DFT results

Crystal, Space group, Case, Functional, Remark, Result, experiment
Sb2S3, -, "sheet, -2% uniaxial strain in its plane, at right angles to a shortest lattice vector", DFT-LDA, -, mean electron effective mass 0.19 electron masses, -
cubic Ca₂Ge (dicalcium germanide), Fm3̄m, -, DFT-LDA, -, formation energy -0.63 eV per atom, -
PtPdF8, C2, +0.5% uniaxial strain along [100], DFT (PBE), doubtful, hole mass (harmonic mean over directions) 3.374 m_e, -
cubic KAs₂ (potassium arsenide), Fd3̄m, -, LAK, doubtful, formation energy -0.07 eV per atom, KAs2 (phase not stated): formation enthalpy -127.2 kJ/mol (298 K)
trigonal ordered Cd₀.₅Zn₀.₅Te, P3m1, -, BLYP, without LO-TO splitting, highest zone-center phonon frequency 150 cm⁻¹, -
ScCuZn, Cmcm, -, PET-OMat-S (machine-learned potential), -, lowest optical phonon at the zone centre (negative if imaginary) 77.96 cm⁻¹, -
orthorhombic CdZnSnO₄ (cadmium zinc tin oxide), Pmc2₁, at 8 GPa, DFT (PBE), doubtful, hole mass (harmonic mean over directions) 3.402 m_e, -
trigonal RuMoN₂ (ruthenium molybdenum nitride), P3̄m1, -, DFT (PBEsol), -, elastic constant C13 283.6 GPa; elastic constant C33 695.8 GPa; elastic constant C44 179.3 GPa; Poisson's ratio (Hill average) 0.348; longitudinal speed of sound in a polycrystal 7.399 km/s; transverse speed of sound in a polycrystal 3.573 km/s, -
monoclinic Zr₃Nb₃CN₅, Cm, on the lattice of Ta3Nb3CN5, DFT (PBE), -, computed band gap 0.00 eV, -
delta′-dititanium nitride, -, at 5 GPa, GFN1-xTB (tight binding), -, volume 11.9 Å³ per atom, Ti2N (I41/amd) at ambient pressure: volume 12.58 Å³/atom (diffraction)
tetragonal KNaMgF₄ (potassium sodium magnesium fluoride), I4mm, "-3.6% biaxial strain in the (001) plane, other dimensions held", PBE+rVV10L, -, mean electron effective mass 0.57 electron masses, -
hexagonal NaHgSb (sodium mercury antimonide), P6₃/mmc, -, DFT (PBE), -, formation energy -0.22 eV per atom, -
orthorhombic HfTiZr₂O₈ (hafnium titanium zirconium oxide), C222, -, DFT (PBE), -, formation energy -3.34 eV per atom, -
rhombohedral PtCu₂Al₂ intermetallic, R3m, -, PET-OMat-S (machine-learned potential), without LO-TO splitting, highest zone-center phonon frequency 321 cm⁻¹, -
orthorhombic CdHgSTe, Pmm2, -, PET-MAD-S 1.6 (machine-learned potential), -, volume 30.2 Å³ per atom, -
trigonal MgZn₃S₂Se₂, P3m1, -, PBE+D3, -, computed smallest direct gap 1.579 eV, -